DFT results

tetragonal LaCoGe in P4/nmm by r2SCAN meta-GGA => magnetic moment 0.00 μB per atom
hexagonal Ti2Co12P7 in P-6 by r2SCAN meta-GGA => shear modulus 112 GPa, Young's modulus 290 GPa
monoclinic TiV3O9 in C2/m by r²SCAN+U => density 3.69 g/cm³, energy above competing phases 46 meV/atom
monoclinic K3NaW2O8 in C2/c by HSE06 hybrid DFT => calculated least direct gap 6.45 eV, density 4.24 g/cm³, energy above competing phases 3 meV/atom
rhombohedral SrBiFeTiO6 in R3 by r²SCAN+U => largest atomic moment 3.97 μB, magnetisation 0.00 T, lead of parallel spins over the best other order -13 meV per magnetic atom
tetragonal Ti4CO in I-4m2 by linear response in r²SCAN => electron-phonon coupling λ in r2SCAN 0.51
triclinic Rb2Te3O7 in P-1 by r2SCAN meta-GGA => formation energy -1.34 eV per atom
tetragonal Ba3CoO5 in P4/ncc by r2SCAN meta-GGA => volume 17.2 Å³ per atom
orthorhombic TiV2Cr in Immm, (011) slab by r2SCAN meta-GGA => surface energy 2.27 J/m²
rhombohedral IrO3 in R-3c by r2SCAN meta-GGA => formation energy -0.59 eV per atom
monoclinic Sc2CoGeSi in C2/m by r2SCAN meta-GGA => volume 16.4 Å³ per atom
orthorhombic Sr4Cu3Si in Pmm2 by r²SCAN+rVV10 => density 4.26 g/cm³, energy above competing phases 59 meV/atom, cohesive energy 3.27 eV/atom
trigonal Zr3C2H in P-3m1 by r2SCAN meta-GGA => volume 13.0 Å³ per atom
orthorhombic Sc4Bi3Te in Cmmm by r²SCAN+rVV10 => magnetic moment 0.00 μB per atom
tetragonal Ta4N5 in I4/m by the Boltzmann equation for a metal (on r²SCAN's electron-phonon coupling, with PBEsol's spin-orbit correction) => mean free path of electrons at 300 K in r2SCAN, with any correction for spin-orbit coupling 3.0 nm, phonon-limited resistivity at 300 K 80.07 μΩ cm, resistivity at 300 K of a square wire 8 nm wide in r2SCAN, with any correction for spin-orbit coupling 54.4 μΩ cm, Drude lifetime of the electrons at 300 K in r2SCAN, with any correction for spin-orbit coupling 2.2 fs, ratio of the highest to the lowest resistivity by direction in r2SCAN, with any correction for spin-orbit coupling 2.43, phonon-limited resistivity at 300 K along the best direction in r2SCAN, with any correction for spin-orbit coupling 48.69 μΩ cm
CeZr7O16 in P-4m2 by r2SCAN meta-GGA => shear modulus 66 GPa, Young's modulus 177 GPa
SrVO2(PO4) in P21/c by r2SCAN meta-GGA => bulk modulus 84 GPa
orthorhombic Sr3Au in Cmcm by r2SCAN meta-GGA => formation energy -0.44 eV per atom
monoclinic CsAgTe3 in C2/c by r²SCAN+rVV10 => shear modulus 7 GPa, Young's modulus 18 GPa
hexagonal Li3Sb in P63/mmc by HSE06+D3 => volume 17.6 Å³ per atom; vs experiment: volume 19.88 Å³/atom (diffraction)
ZnCrP2O7 in P-1 by r²SCAN+U => volume 11.1 Å³ per atom
ScInS3 in Cmc21 by optB86b-vdW => density 3.66 g/cm³, energy above competing phases 51 meV/atom
hexagonal HfZnGa in P-6m2, (21-30) slab by r2SCAN meta-GGA => surface energy 1.70 J/m²
SrBi2Nb2O9 in Cmc21 by HSE06 hybrid DFT => magnetic moment 0.00 μB per atom